CsCdCO$_3$H in P$\bar{6}$m2 by SevenNet-0+D3(BJ) (machine-learned potential) (remark: doubtful: it relaxed to a cell whose proportions differ from the given one's by over 8%) => cell volume per atom 16.4 Å³/atom
MgCdHg$_2$Se$_4$ in R3m, R3m ordering, 10% unlike pairs by HSE06 => cell volume per atom 28.6 Å³/atom
PbGe$_9$ in I$\bar{4}$m2, (100) in-plane biaxial strain of +0.5% by MACE-MPA-0 (machine-learned potential) => cell volume per atom 25.1 Å³/atom
La$_4$Y$_2$Ge$_3$Se$_3$ in C2/m by r2SCAN+SOC => cell volume per atom 28.5 Å³/atom
SrTaH$_7$ in P2$_1$/m, P = 6 GPa by PET-OMat-S (machine-learned potential) => cell volume per atom 8.9 Å³/atom
Mg$_2$Zn$_2$S$_3$Se in R3m by PBEsol => cell volume per atom 21.6 Å³/atom
TaPtSe4 in P2/m by rev-vdW-DF2 => cell volume per atom 22.6 Å³/atom
rocksalt RbF, uniaxial [110] strain of +2% by PBEsol => cell volume per atom 22.2 Å³/atom; vs observed: unstrained RbF (Fm-3m): volume 22.43 Å³/atom (diffraction)
Co$_2$PdPtNi$_5$ in P1 by r2SCAN => cell volume per atom 11.7 Å³/atom
Ni$_2$CuSb in P4/mmm by PET-OMat-S (machine-learned potential) => cell volume per atom 13.4 Å³/atom
ErPdAs2 in P4/nmm by HSE06 (remark: not the ground state) => cell volume per atom 19.9 Å³/atom
CuSnS3 in R-3 by rev-vdW-DF2 => cell volume per atom 21.0 Å³/atom
FeSbO$_4$ in I4$_1$md, (001) in-plane biaxial strain of +1.2% by HSE06 => cell volume per atom 11.2 Å³/atom
Ir$_2$HgGa in Fm$\bar{3}$m by TM => cell volume per atom 15.4 Å³/atom
lithium niobite (LiNbO$_2$) by PET-OMAD-S (machine-learned potential) => cell volume per atom 9.4 Å³/atom; vs observed: volume 9.66 Å³/atom (diffraction)
Rh, (110) in-plane biaxial strain of +2% by HISS => cell volume per atom 13.8 Å³/atom; vs observed: unstrained Rh (Fm-3m): volume 13.75 Å³/atom (diffraction)
Ta2Co3Cu in R-3m by r2SCAN => cell volume per atom 12.6 Å³/atom
MgScInAl in Pmmm by SCAN+rVV10 => cell volume per atom 19.9 Å³/atom
Ta3Ni in Pm-3n by r2SCAN => cell volume per atom 16.2 Å³/atom
Mn$_3$Se$_4$ in Fd$\bar{3}$m by HSE06 (remark: not the ground state) => cell volume per atom 22.9 Å³/atom
TiNbSb in P4/nmm by vdW-DF-cx => cell volume per atom 18.5 Å³/atom
CdCuZn$_2$Se$_4$ in I$\bar{4}$2m by PET-OMat-S (machine-learned potential) => cell volume per atom 24.2 Å³/atom
La$_4$NiPdSn$_8$ in Cm by PBEsol => cell volume per atom 25.8 Å³/atom
FeZn$_6$ in Fm$\bar{3}$m, FM state by MS2 => cell volume per atom 14.1 Å³/atom
CAuClSe in Cmcm, (010) in-plane biaxial strain of -1% by r2SCAN+D3(BJ) => cell volume per atom 25.9 Å³/atom
Cs$_2$ZnSi in Cmcm, (001) in-plane biaxial strain of -1% by PET-MAD-S 1.6 (machine-learned potential) => cell volume per atom 37.4 Å³/atom
Y2Pt4CdGa in P-3m1 by r2SCAN => cell volume per atom 19.4 Å³/atom
Ca$_2$NdRuO$_6$ in Fm$\bar{3}$m by r2SCAN (remark: doubtful: the cell isn't fully relaxed) => cell volume per atom 14.0 Å³/atom
SrGeBr$_6$ in Fm$\bar{3}$m by SevenNet-0 (machine-learned potential) => cell volume per atom 44.5 Å³/atom
HoOF in R-3m by SevenNet-0 (machine-learned potential) => cell volume per atom 13.2 Å³/atom
SbAl$_2$NAs$_2$ in Imm2 by GAM => cell volume per atom 21.3 Å³/atom
C8H12O4 in P-1 by PBEsol+D3(BJ) => cell volume per atom 7.6 Å³/atom; vs observed: volume 8.83 Å³/atom (296 K, diffraction)